DFT results

With vdW-DF3-opt2, we obtain for a (010)-oriented surface of Ca2Sr3Ba4 [C2/m] (d_slab = 10.0 Å) a density of states within about 0.2 eV of the Fermi level of 1.474 states/eV per atom.
Experiment gives Mn2BaGe2 (I4/mmm) an ordered moment of 3.66 μB (for Mn, 2 K, neutron powder diffraction). With r2SCAN, we obtain for Mn2BaGe2 [I4/mmm] a density of states within about 0.2 eV of the Fermi level of 0.620 states/eV per atom, a spin polarisation near the Fermi level of -2.18 % and a largest spin moment on one atom of 3.273 μB.